Calculated properties

| compound | symmetry | system | theory | remark | computed energy band gap [eV] | experiment |
|---|---|---|---|---|---|---|
| Tl3AsS4 fangite | - | geometry optimized at the r²SCAN+rVV10 level | G₀W₀@r²SCAN | - | 2.59 | band gap 1.8 eV |
| chalcopyrite silver indium diselenide | - | - | r²SCAN+rVV10 | - | 0.36 | band gap 1.18 eV |
| orthorhombic Ba2YInSe5 | Cmc21 | geometry optimized at the r²SCAN+rVV10 level | HISS | - | 2.40 | band gap 2.31 eV (powder, diffuse reflectance) |
| sphene (calcium titanium silicate) | C2/c | - | B3LYP | - | 4.88 | - |
| rhombohedral CsYTe3O8 | R-3 | at the r²SCAN equilibrium geometry | TASK | - | 4.51 | - |
| hexagonal Ce3Ga3Ge2O10S3 | P-62c | at the r²SCAN equilibrium geometry | PBE0 | - | 3.92 | - |
| orthorhombic diindium tritelluride (In2Te3) | Imm2 | geometry optimized at the r²SCAN+rVV10 level | an optimally tuned hybrid with spin-orbit coupling | - | 1.02 | In2Te3 (α, F-43m): band gap 1.1 eV (298 K) |
| half-Heusler ZrCoSb | - | - | HSEsol | - | 1.64 | - |
| TiBr2 | P-3m1 | - | B3LYP | it relaxed far from the starting structure | 3.03 | - |
| Ruddlesden-Popper Ba3Zr2S7 | P42/mnm | - | HSEsol | - | 1.48 | band gap 1.28 eV (single crystal, 295 K, photoluminescence peak) |
| cubic BaZrO3 | Pm-3m | - | r²SCAN0 | - | 5.88 | band gap 4.74 eV (cubic perovskite, UV-visible transmittance) |
| triclinic K2Au2SnS4 | P-1 | - | rVV10 | - | 1.33 | band gap 2.75 eV (triclinic) |
| zircon-type lutetium orthovanadate | I41/amd | at the r²SCAN equilibrium geometry | HSE06 with spin-orbit coupling | - | 4.48 | band gap 3.8 eV (single crystal) |
| perovskite potassium cobalt trifluoride | - | - | HSE06+D3 | - | 5.06 | - |
| colquiriite lithium calcium aluminum fluoride | - | - | r²SCAN+rVV10 | - | 8.80 | optical gap 11.07 eV (VUV absorption edge at 112 nm) |
| rutile manganese difluoride | - | DFT+U geometry obtained with the r2SCAN functional | r²SCANh | - | 4.23 | band gap 9.0 eV (rutile) |
| Gd3Ga5O12 | Ia-3d | - | GGA-PBE | - | 3.13 | band gap 5.66 eV (single crystal, spectroscopic ellipsometry and transmittance) |
| monoclinic Na2Zn3(SeO3)4 | C2/c | - | PBE0 | - | 6.07 | - |
| rhombohedral AgAsSe2 | R-3m | - | B3LYP | - | 0.78 | AgAsSe2 (rocksalt (B1), Fm-3m): band gap 0.9 eV |
| SrSn2Se4 | Fdd2 | on the r2SCAN+rVV10 structure | B3LYP | it relaxed far from the starting structure | 2.31 | - |
| monoclinic osmium(VIII) oxide (OsO4) | C2/c | - | r²SCANh | - | 4.62 | - |
| monoclinic ZnB12O14(OH)10 | P21/c | geometry optimized at the r²SCAN+rVV10 level | G₀W₀@PBE | - | 9.25 | - |
| cubic silicon nitride | - | at the r²SCAN equilibrium geometry | G₀W₀@HSE06 | - | 5.75 | band gap 5.05 eV (γ, spinel) |
| 2D layered perovskite cesium antimony iodide | - | geometry optimized at the r²SCAN+rVV10 level | PBEsol-1/2 | - | 2.26 | band gap 2.05 eV (layered perovskite) |